Computed values

* CdGeBr6, 2D form: WC E_vac − E_VBM 6.9 eV
* CoCu (space group P3m1), -0.75% biaxial strain in the (0001) plane: MACE-MPA-0 (machine-learned potential) cell volume per atom 11 Å^3/atom
* Mn3ZnTe4 (space group P-43m): PET-OMat-S (machine-learned potential) incompressibility 41 GPa
* Ba4Ti2PtO10 (space group Cmce), +3% uniaxial strain along [010]: DFT (PBE) (remark: doubtful) directionally averaged hole effective mass (harmonic mean) 2.404 m₀
* Sn2S3Se (space group Cm), Cm order with 42% unlike pairs: HSE06@PBE calculated bandgap energy 1.5 eV
* zirconium silicate (space group P4/nbm), +3% shear strain between [100] and [001]: MACE-MPA-0+D3(BJ) (machine-learned potential) E_strain 2.593 meV atom⁻¹, shear stress component 2.782 GPa
* MgAg2 (space group Immm): PET-MAD-S 1.6 (machine-learned potential) minimum optical phonon frequency ω_min at the Γ point (imaginary modes negative) 107.3 cm^-1
* titanium orthosilicate (space group P2), +2.4% biaxial strain in the (001) plane: MACE-MPA-0 (machine-learned potential) E_strain 2.548 meV atom⁻¹, average in-plane stress (tensile positive) 1.130 GPa
* InAlPSb (space group R3m), +1.5% biaxial strain in the (0001) plane: SevenNet-0 (machine-learned potential) E_strain 2.549 meV atom⁻¹, average in-plane stress (tensile positive) 0.997 GPa
* MgCaCl4, 2D form: PET-OMat-S (machine-learned potential) formation energy per atom -2.3 eV atom⁻¹
* Ca3AsPO7 (space group I4mm): PBE+D3(BJ) average DOS within approximately ±0.4 eV of the Fermi level 0.103 states/eV per atom
* CuAu-ordered Ga0.5Al0.5N (space group P-4m2): MACE-MPA-0 (machine-learned potential) E − E(Cm) 8.72 meV atom⁻¹
* B2PN (space group P-4m2): DFT (PBEsol) (remark: doubtful: the gap is so narrow that the bands may be inverted) directionally averaged hole effective mass (harmonic mean) 0.242 m₀
* Na2NiCl4 (space group I41/amd), +4.5% biaxial strain in the (001) plane: PET-OMat-S (machine-learned potential) cell volume per atom 24 Å^3/atom
* Al3SbAs2 (space group P3m1), -1.5% biaxial strain in the (0001) plane: DFT-LDA cell volume per atom 24 Å^3/atom
* Ge3SSe2 (space group Immm): DFT-LDA formation energy per atom -0.3 eV atom⁻¹
* LuBa2Cu3O6 (space group P4/mmm), -1.6% biaxial strain in the (001) plane: r2SCAN meta-GGA cell volume per atom 14 Å^3/atom [measured: unstrained LuBa2Cu3O6 (P4/mmm): volume = 14.55 Å³/atom (diffraction)]
* W2Mo2Se7Te (space group Pm): GFN1-xTB (tight binding) (remark: doubtful: it relaxed to a cell whose proportions differ from the given one's by over 8%) cell volume per atom 19 Å^3/atom
* lithium antimonide (space group Fm-3m): GW (G0W0 from PBEsol) calculated bandgap energy 1.3 eV [measured: band gap = 1.25 eV (β)]
* Hg6SSe3Te2 (space group P3m1): Stillinger-Weber (force field) shear modulus (VRH average) 16.68 GPa, Hill-averaged Young's modulus 44.94 GPa, elastic modulus C11 70.48 GPa, elastic modulus C12 38.66 GPa, elastic modulus C13 36.15 GPa, elastic modulus C33 78.87 GPa
* VCr2O6 (space group P-42_1m): DFT (PBE) (remark: doubtful: it includes the strain energy of another functional's geometry) ΔE vs. P42/mnm order -1.669 meV atom⁻¹
* InSn (space group Pm-3m): PW91 cell volume per atom 28 Å^3/atom
* Pd5In3 (space group Pbam), +1% biaxial strain in the (010) plane, other dimensions held: DFT (PBE) average DOS within approximately ±0.4 eV of the Fermi level 0.353 states/eV per atom, E_strain 2.962 meV atom⁻¹, average in-plane stress (tensile positive) 2.622 GPa
* AgGaSSe (space group P-6m2): rVV10 cell volume per atom 25 Å^3/atom
* CaPdCoP2 (space group I-4m2): DFT (PBE) cell volume per atom 16 Å^3/atom
* TlGaSeTe, 2D form: HSE06@PBE (remark: doubtful) E_vac − E_VBM 5.5 eV
* Hf2ZrMoN4 (space group P3m1): rev-vdW-DF2 average DOS within approximately ±0.2 eV of the Fermi level 0.407 states/eV per atom
* RuPtPdNi (space group Pmmm), +1.5% shear strain between [001] and [010]: DFT-LDA (remark: doubtful) mean magnitude of the group velocity on the Fermi surface 3.101 10⁵ m/s
* PtSi4 (space group P4/nbm): WC (remark: doubtful: the k-mesh, or the interpolation on it, may be too coarse) average DOS within approximately ±0.2 eV of the Fermi level 0.290 states/eV per atom
* Pb2TiSnO6 (space group Pmm2), on the lattice of Ba2TiSnO6: DFT (PBE) (remark: without LO-TO splitting) highest phonon wavenumber at q = 0 (without LO–TO splitting) 669 cm^-1
* CoTeO3 (space group Pnma): PBE+U lattice parameter along the a axis 6.057 Å, unit-cell parameter b 7.570 Å, lattice parameter c 5.389 Å
* CaHfNP (space group R3m): PET-OMAD-S (machine-learned potential) formation energy per atom -1.4 eV atom⁻¹